Computed values

ScCuSi (Pnma) | r2SCAN meta-GGA | unscreened plasma energy of free electrons: 2.13 eV | least unscreened plasma energy over polarisations: 1.54 eV | lowest plasmon: 16.68 eV | sunlight absorbed by an opaque piece: 48 % | daylight through a 10 nm film: 25 % | width of hyperbolic range: 0.00 eV
Hf4Ta2Zn3C3 (C2/c) | r2SCAN meta-GGA | plasma frequency: 2.99 eV | rms Fermi velocity: 3.96 ×10⁵ m/s | resistivity times mean free path: 22.9 ×10⁻¹⁶ Ω m² | lowest plasma frequency: 2.15 eV | highest plasma frequency: 3.43 eV | resistivity times mean free path along best axis: 17.9 ×10⁻¹⁶ Ω m²
RbZnAlAs2 (Cmme) | r²SCAN+rVV10 | hole mass (along a): 0.39 m_e | hole mass (along c): 1.5 m_e
Sn$_3$O$_4$ (tritin tetroxide) (P4$_2$/mbc, No. 135) | r2SCAN meta-GGA | electron density of states mass: 0.34 m_e | effective density of conduction states at 300 K: 5e+18 per cm³ | distance to the next conduction band: 0.31 eV | hole mass: 1.5 m_e | hole density of states mass: 3.0 m_e | effective density of valence states at 300 K: 1.3e+20 per cm³
AuMgSrZn$_2$ (Imm2, No. 44) | r2SCAN meta-GGA | plasma frequency: 5.88 eV | rms Fermi velocity: 7.61 ×10⁵ m/s | resistivity times mean free path: 11.5 ×10⁻¹⁶ Ω m² | lowest plasma frequency: 5.56 eV | highest plasma frequency: 6.11 eV | resistivity times mean free path along best axis: 10.2 ×10⁻¹⁶ Ω m²
F$_8$Sc$_2$Zn (C2/m, No. 12) | r2SCAN meta-GGA | gap slope with pressure: -39.0 meV/GPa | computed gap slope with log volume: 2.91 eV | computed least direct gap slope with log volume: 1.87 eV | hydrostatic bulk modulus: 74.6 GPa
GaMnSi (I4/mmm, No. 139) | r2SCAN meta-GGA | reflectance (450 nm): 43 % | reflectance (550 nm): 42 % | reflectance (633 nm): 37 % | reflectance (650 nm): 37 %
KLi2CeSb2 (P-3m1) | r²SCAN+rVV10 | nearest neighbours (Li–Sb): 2.75 Å | nearest neighbours (Ce–Sb): 3.30 Å | nearest neighbours (K–Li): 3.55 Å
FePt$_2$Rh$_8$ (C2/m, No. 12) | r2SCAN meta-GGA | nearest neighbours (Rh–Rh): 2.63 Å | nearest neighbours (Fe–Rh): 2.65 Å | nearest neighbours (Rh–Pt): 2.69 Å
orthorhombic NaLiPaTe₃ (Cmcm, no. 63) | r²SCAN+rVV10 | field gradient Vzz (Na): 0.28 ×10²¹ V/m² | field gradient's asymmetry (Na): 0.79 | quadrupole coupling size (Na): 0.715 MHz | highest NQR line (Na): 0.393 MHz | field gradient Vzz (Li): -0.022 ×10²¹ V/m² | field gradient's asymmetry (Li): 0.36
CuSbSe$_2$ (copper antimony diselenide) (Pm, No. 6) | r²SCAN+rVV10 | permittivity at 633 nm (ε1): 9.5 | permittivity at 633 nm (ε2): 13
half-Heusler lithium zinc antimonide | GW (G0W0@r²SCAN) | computed band gap: 1.54 eV
AuHfPd$_6$ (P4/mmm, No. 123) | r2SCAN meta-GGA | permittivity at 633 nm (ε1): 7.9 | permittivity at 633 nm (ε2): 22
Cu$_5$Li$_2$O$_{14}$Si$_4$ (P$\bar{1}$, No. 2) | r²SCAN shifted to the HSE06 gap | refractive index at long wavelengths: 1.77 | electronic permittivity: 3.14 | refractive index at 589 nm: 1.81 | birefringence at long wavelengths: 0.142 | birefringence at 589 nm: 0.166 | Abbe number: 30
CaPtAl9 (P63/mmc) | r2SCAN meta-GGA | mean Bader basin volume (Ca): 15.5 Å³ | mean Bader basin volume (Pt): 37.9 Å³ | mean Bader basin volume (Al): 16.6 Å³
Au$_2$Cs$_3$RbSb$_2$ (Pm, No. 6) | HSE06 hybrid DFT | computed least direct gap: 1.63 eV | computed band gap with spin-orbit coupling: 1.46 eV | computed least direct gap with spin-orbit coupling: 1.58 eV
Ba$_2$MgRh$_4$Sn$_3$ (P$\bar{4}$m2, No. 115) | r2SCAN meta-GGA | field gradient Vzz (Ba): -2.56 ×10²¹ V/m² | field gradient's asymmetry (Ba): 0.22 | quadrupole coupling size (Ba): 14.6 MHz | highest NQR line (Ba): 7.37 MHz | field gradient Vzz (Mg): 0.75 ×10²¹ V/m² | field gradient's asymmetry (Mg): 0.00
C12H8Ag3N3O7 (P-1) | HSE06 hybrid DFT | computed band gap: 3.17 eV
AuMgPt$_2$ (I4/mmm, No. 139) | r2SCAN meta-GGA | volume: 16.0 Å³ per atom
CaF$_8$Sb$_2$ (C2/m, No. 12) | r²SCAN+rVV10 | field gradient Vzz (Ca): 1.88 ×10²¹ V/m² | field gradient's asymmetry (Ca): 0.64 | quadrupole coupling size (Ca): 1.86 MHz | highest NQR line (Ca): 0.381 MHz | field gradient Vzz (Sb): -32.5 ×10²¹ V/m² | field gradient's asymmetry (Sb): 0.25
GaPd$_2$Sr$_5$ (I4/mcm, No. 140) | r2SCAN meta-GGA | field gradient Vzz (Pd): -7.05 ×10²¹ V/m² | field gradient's asymmetry (Pd): 0.10 | quadrupole coupling size (Pd): 112 MHz | highest NQR line (Pd): 33.7 MHz | field gradient Vzz (Ga): -0.08 ×10²¹ V/m² | field gradient's asymmetry (Ga): 0.00
OSc$_3$Zr (P4/mmm, No. 123) | r2SCAN meta-GGA | interband ε2 (3 eV): 9.6 | interband ε2 (5 eV): 5.5
InSn$_2$Sr$_2$ (C2/m, No. 12) | r2SCAN meta-GGA | shear modulus: 17.0 GPa | Young's modulus: 44.2 GPa | Poisson ratio: 0.30 | density: 5.41 g/cm³ | hydrostatic bulk modulus: 36.5 GPa | universal anisotropy index: 1.4
C$_9$H$_9$Br$_2$CuN$_2$ (C2/m, No. 12) | r²SCAN+rVV10 | volume: 11.1 Å³ per atom; vs experiment: volume 11.66 Å³/atom (293 K, diffraction)